Computed values

Ti2HfN in Cmmm, orthorhombic by r2SCAN → elastic shear modulus 102 GPa, Young's modulus E 252 GPa
In2Y6O in Fm-3m, cubic by r2SCAN → elastic shear modulus 32 GPa, Young's modulus E 83 GPa
GaAlTe3 in Cc by r2SCAN → elastic shear modulus 18 GPa, Young's modulus E 44 GPa
wurtzite CdO in P63mc by r2SCAN → elastic shear modulus 15 GPa, Young's modulus E 44 GPa
SnNa8 in I4/mmm, tetragonal by r2SCAN → elastic shear modulus 4 GPa, Young's modulus E 10 GPa
cadmium tetraphosphide in P2_1/c, monoclinic by r2SCAN → elastic shear modulus 32 GPa, Young's modulus E 83 GPa
B4C in Cm by r2SCAN → elastic shear modulus 212 GPa, Young's modulus E 495 GPa; vs expt.: B4C (R-3m): shear modulus 200 GPa (300 K, value depends on density); B4C (rhombohedral, R-3m): Young's modulus 441 GPa (293 K)
wurtzite aluminum antimonide by r2SCAN+rVV10 → elastic shear modulus 31 GPa, Young's modulus E 80 GPa; vs expt.: AlSb (F-43m): shear modulus 31.9 GPa, Young's modulus 83 GPa (polycrystal, 298 K)
Na4PbSi2Se6 in C2 by r2SCAN+rVV10 → elastic shear modulus 19 GPa, Young's modulus E 48 GPa
orthorhombic SZO in Pnma, orthorhombic by r2SCAN+rVV10 → elastic shear modulus 90 GPa, Young's modulus E 229 GPa; vs expt.: Young's modulus 169.5 GPa (perovskite, ceramic, pressureless sintered, nanoindentation)
RhNb5Ta6 in Immm, orthorhombic by PBEsol → elastic shear modulus 59 GPa, Young's modulus E 162 GPa
Sc4GeS2 in I4/mmm, tetragonal by r2SCAN → elastic shear modulus 50 GPa, Young's modulus E 125 GPa